Task: estimate the DFT-LDA result for a neutral In vacancy in CuInTe2 (space group I-42d) (32-atom cell).
Answer: mean outward shift of the defect site's first shell of neighbours -0.271 Å and largest shift of a host atom 0.284 Å

Experimentally, In2O3 (Ia-3) has an optical gap of 3.75 eV (undoped).
Task: estimate the DFT (PBE) result for the (010) surface of In2O3 (space group Pbcn) (5.6 Å film).
Answer: calculated smallest direct gap 0.594 eV

Q: What does PBE+D3(BJ) give for Sn4Se5S3 (space group Cm, no. 8)?
A: The electron effective mass is 0.40 m_e.

Q: What does DFT (PBEsol) give for the (10-10) surface of AuCuSb2 (space group P-3m1) (7.4 Å film)?
A: The mean distance to the nearest neighbour is 2.620 Å, the distance between the film's outermost nuclei is 5.869 Å and the shortest distance between two atoms is 2.578 Å.

Task: estimate the DFT (PBEsol) result for Ga-site Si (site 1 of 3) in Ga3AlN3P (space group P3m1, no. 156) (16.7% Si substitution).
Answer: lattice constant a 3.313 Å, lattice constant c 11.00 Å, mean distance from the doped site to its 3 nearest neighbours 1.978 Å and change in volume per atom -0.975 %

Task: estimate the r2SCAN meta-GGA result for Cs2LiGaF6 (space group P-3m1, no. 164).
Answer: mean electronic relative permittivity 2.176, long-wavelength refractive index (mean over directions) 1.475 and birefringence (extraordinary less ordinary index) -0.007

Task: estimate the DFT (PBE) result for Cs2SnF6 (cesium hexafluorostannate) (space group P-3m1, no. 164).
Answer: density 4.404 g/cm³, mean distance to the nearest neighbour 2.285 Å, lattice constant a 6.451 Å, lattice constant c 5.214 Å and mean distance from Cs to its 12 nearest neighbours 3.292 Å

In the lab, Al3GaO6 (alloy, R-3c) shows a band gap of 7.88 eV (film, XPS energy-loss onset).
Q: What does SCAN give for Al3GaO6 (space group R3)?
A: The calculated widest gap near the Fermi level is 5.567 eV and the calculated gap between filled and empty levels is 5.567 eV.

Task: estimate the DFT (PBEsol) result for a neutral Cu interstitial in chalcopyrite CuAlS2 (space group I-42d) (32-atom cell).
Answer: largest shift of a host atom 0.285 Å

Task: estimate the SevenNet-l3i5 (machine-learned potential) result for NbW2Mo2 (space group Cm, no. 8).
Answer: lowest optical phonon at the zone centre (negative if imaginary) 91.76 cm⁻¹

Experimentally, Y2O3 (cubic, Ia-3) has a mean surface energy of 1.66 J/m² (surface enthalpy).
Q: What does PET-OMAD-S+D3(BJ) (machine-learned potential) give for the (0001) facet of Y2O3 (yttrium oxide) (space group R-3c, no. 167) (5.0 Å thin film)?
A: The surface energy is 1.7 J/m2.

Q: What does RPBE give for a (001) surface slab of CuAl5 (≈13-Å-thick layer, film plane {111} in the underlying cubic frame)?
A: The density of states within about 0.2 eV of the Fermi level is 0.377 states/eV per atom.